First-principles data

| Crystal | Symmetry | System | experiment | Theory | Remark | Result |
|---|---|---|---|---|---|---|
| SiCl$_2$F$_3$I | No. 64 | - | - | r²SCAN+D3(BJ) | - | directional harmonic mean hole mass ⟨1/m$_h$*⟩⁻¹ 1.411 mₑ |
| CdMg2ZnS4 | P3m1 | P3m1 order with 40% unlike pairs | - | HSE06 | - | energy difference ΔE with respect to the P3m1 arrangement having 20% dissimilar-atom pairs -0.482 meV atom⁻¹ |
| Ti$_2$Sn$_3$S$_2$Se$_8$ | No. 156 | - | - | SevenNet-l3i5+D3(BJ) (machine-learned potential) | - | average volume per atom 23.3 Å³/atom |
| TiCoPtAl | No. 216 | - | - | OFR2 | - | heat of formation -0.81 eV/atom |
| GdCu$_2$P$_2$ | No. 139 | - | - | SevenNet-l3i5 (machine-learned potential) | - | bulk modulus 108 GPa |
| HfV$_2$In | No. 123 | - | - | PBEsol | not the ground state; doubtful | C$_{13}$ 121.4 GPa; C$_{33}$ 161.7 GPa; C$_{44}$ 87.34 GPa; ν (Hill average) 0.348 |
| C$_{16}$H$_{11}$ClO | No. 1 | - | volume = 10.22 Å³/atom (100 K, diffraction) | r²SCAN+D3(BJ)-ATM | - | average volume per atom 10.0 Å³/atom |
| In2Ga2Al3Sb7 | R3m | - | - | r²SCAN-L | doubtful: it includes the strain energy of another functional's geometry | heat of formation -0.23 eV/atom |
| GaPbBi$_2$ | No. 225 | - | - | r²SCAN | - | calculated density 10.02 g/cm3; mean nearest-neighbour (NN) spacing 3.344 angstrom; lattice parameter a 7.723 angstrom; average Pb-site bond length (8 nearest neighbors) 3.344 angstrom |
| ZrCuAl | No. 74 | -3% axial strain in the [010] direction | - | EAM (force field) | - | average volume per atom 16.3 Å³/atom |
| Hf$_2$PdPtGe$_2$ | No. 26 | - | - | r²SCAN | doubtful: it includes the strain energy of another functional's geometry | heat of formation -0.93 eV/atom |
| Be3N2 | P63/mmc | +1.5% biaxial strain in the (0001) plane | unstrained Be3N2 (Ia-3): volume = 6.75 Å³/atom (diffraction) | r²SCAN | - | average volume per atom 7.0 Å³/atom |
| TiMn2In | P4/mmm | - | - | rSCAN | doubtful | near-Fermi-level density of states (DOS, window half-width ≈ 0.2 eV) 0.537 states/eV per atom; average v$_F$ 2.808 10⁵ m/s; spin polarisation of the electronic states near the Fermi level -4.30 %; largest atomic spin magnetic moment 2.662 Bohr magnetons |
| ScTe$_2$ | No. 71 | - | - | r²SCAN | - | lattice parameter a 4.004 angstrom; unit cell dimension b 5.967 angstrom; c 13.84 angstrom; calculated density 6.030 g/cm3; mean nearest-neighbour (NN) spacing 2.914 angstrom; smallest first-neighbour distance of scandium 2.892 angstrom |
| RuPd2Si4 | R-3m | - | - | MACE-MPA-0 (machine-learned potential) | without LO-TO splitting | highest Γ-point phonon frequency 352 cm⁻¹ |
| CeAuOS | No. 67 | strained +1.8% in shear between [010] and [001] | - | PBEsol+SOC | doubtful: the run may have ended in a false, metastable or unconverged electronic or spin state | magnetic moment per atom 0.21 μ_B/atom |
| PoSe3 | Im-3m | +2.25% biaxial strain in the (001) plane, other dimensions held | - | PET-MAD-S 1.6 (machine-learned potential) | - | total energy per atom referenced to zero strain 11.78 meV atom⁻¹; direction-averaged in-plane stress σ$_{ip}$ (positive for tension) 3.042 GPa |
| carbon dioxide (CO$_2$) | No. 62 | - | - | HSE06+D3 | doubtful: two programs disagree under rev-vdW-DF2 | unit cell dimension b 5.291 angstrom |
| Pb$_2$LaBiO$_6$ | No. 12 | - | - | r²SCAN | doubtful | directional harmonic mean hole mass ⟨1/m$_h$*⟩⁻¹ 1.530 mₑ |
| Nb$_3$B$_4$ | No. 71 | - | a = 3.137, b = 3.305, c = 14.82 Å (diffraction, on the paper's own axes), density = 7.333 g/cm³ (D7b, orthorhombic, calculated from the unit cell) | r²SCAN | - | lattice parameter a 3.145 angstrom; unit cell dimension b 3.302 angstrom; c 14.10 angstrom; calculated density 7.304 g/cm3; mean nearest-neighbour (NN) spacing 2.071 angstrom; smallest first-neighbour distance of boron 1.811 angstrom |
| Co5Ni | Cmmm | - | - | PBEsol+SOC | - | magnetic moment per atom 1.47 μ_B/atom |
| La3NbSb5 | P63/mcm | - | - | PBEsol | - | average volume per atom 26.6 Å³/atom |
| Ag8In | I4/mmm | - | - | r²SCAN+rVV10 | - | calculated E$_{gap}$ 0.00 eV |
| Y$_3$Pd$_2$Sn$_7$ | No. 166 | - | - | PBEsol | - | heat of formation -0.41 eV/atom |
| lanthanum lutetium oxide (LaLuO$_3$) | No. 156 | - | - | r²SCAN | - | lattice parameter a 3.766 angstrom; c 5.945 angstrom; calculated density 8.229 g/cm3; mean nearest-neighbour (NN) spacing 2.289 angstrom; smallest first-neighbour distance of lutetium 2.164 angstrom; maximum distance from Lu to its first-shell neighbors 2.207 angstrom |
| In$_4$NAs$_3$ | No. 156 | keeping the In$_4$NP$_3$ lattice | - | WC | - | near-Fermi-level density of states (DOS, window half-width ≈ 0.2 eV) 0.090 states/eV per atom |
| VAu | No. 123 | - | - | PBEsol | - | heat of formation 0.03 eV/atom |
| Ca4HgTe4S | Immm | - | - | GLLB-SC | - | directional harmonic mean hole mass ⟨1/m$_h$*⟩⁻¹ 0.382 mₑ |
| CsCrTe$_2$ | No. 160 | - | - | WC | - | magnetic moment per atom 0.75 μ_B/atom |
| Cd$_2$Be$_5$S$_7$ | No. 160 | - | - | r²SCAN | - | average electron effective mass 0.55 mₑ |
| Be$_3$ZnSTe$_3$ | No. 160 | - | - | HSE06 | - | C$_{33}$ 130.7 GPa; C$_{44}$ 36.46 GPa; ν (Hill average) 0.237; longitudinal acoustic velocity (polycrystalline average) 4.911 km/s; transverse sound velocity v$_t$ of the polycrystalline aggregate 2.884 km/s; θ$_D$ from the mean sound velocity 341.4 K |
| Zn$_3$SeTe$_2$ | No. 21 | ε$_{biax}$ = +1.5% in the (001) plane | - | PBEsol | - | average volume per atom 23.7 Å³/atom |